* PbCdF4 in P4/mmm, at 10 GPa: mBEEF average volume per atom 14.1 Å³/atom
* TiIr4Ge3 in I4/mmm: r2SCAN average volume per atom 14.6 Å³/atom
* Pd7Al in #139, (001)-plane biaxial strain: +1.6%: MEAM (force field) average volume per atom 14.5 Å³/atom
* 2H-TaS2 in P63/mmc, +0.5% biaxial strain in the (0001) plane: optB88-vdW average volume per atom 19.7 Å³/atom; vs experimental value: unstrained TaS2 (P63/mmc): volume = 19.18 Å³/atom (diffraction)
* CaPt2GaPb in #129: SOGGA average volume per atom 20.4 Å³/atom
* CrPd2O6 in #12, ferromagnetic (110) planes stacked antiferromagnetically: rev-vdW-DF2 average volume per atom 11.4 Å³/atom
* B1 SrO: rev-vdW-DF2 average volume per atom 17.5 Å³/atom; vs experimental value: volume = 17.18 Å³/atom (diffraction)
* TiNb2WCo2 in #107, (001)-plane biaxial strain: -1.5%: PBEsol average volume per atom 14.2 Å³/atom
* α-Y2Si2O7 in #2, under uniaxial strain of -1% in the [001] direction: PBEsol average volume per atom 11.8 Å³/atom; vs experimental value: unstrained Y2Si2O7 (P-1): volume = 11.89 Å³/atom (diffraction)
* MnPt5 in #38: r2SCAN average volume per atom 15.2 Å³/atom
* ordered Mg0.2Hg0.8S0.4Se0.6 in #160, (0001)-plane biaxial strain: -1.5%: r2SCAN average volume per atom 27.0 Å³/atom
* NaLuSe2 in R-3m: r2SCAN average volume per atom 24.5 Å³/atom
* MnIr3Ga4 in #229: PBEsol (remark: not the ground state) average volume per atom 13.4 Å³/atom
* Co3Pt2Cu in #12, (001)-plane biaxial strain: -2.25%: MACE-MPA-0 (machine-learned potential) average volume per atom 12.7 Å³/atom
* CsBrF6 in #166: PET-MAD-S 1.6 (machine-learned potential) average volume per atom 18.4 Å³/atom; vs experimental value: CsBrF6 (R-3): volume = 17.48 Å³/atom (diffraction)
* Pt2CuAl in #47: TM average volume per atom 13.6 Å³/atom
* SrNiRuGe2 in #119, (100)-plane biaxial strain: +1.6%: r2SCAN average volume per atom 19.0 Å³/atom
* Hf9Ni11 in #87, at 6 gigapascals: r2SCAN average volume per atom 14.8 Å³/atom
* Hf4Ru3Zn in P4/mmm, at 6 GPa: HSE06 average volume per atom 16.6 Å³/atom
* Co2Cu3NiAl6 in Pm, +3% uniaxial strain along [001]: PBEsol average volume per atom 12.3 Å³/atom
* BaTi2AlO6 in #8, under uniaxial strain of -2% in the [001] direction: PBEsol average volume per atom 10.9 Å³/atom
* Ba5LiZn4 in P4/mmm: r2SCAN average volume per atom 35.7 Å³/atom
* Ti2Rh in #139, under uniaxial strain of -1.5% in the [001] direction: PBEsol average volume per atom 14.8 Å³/atom
* ordered Ba0.5Sr0.5Zn2O3 in #12: PET-OMat-S (machine-learned potential) average volume per atom 15.1 Å³/atom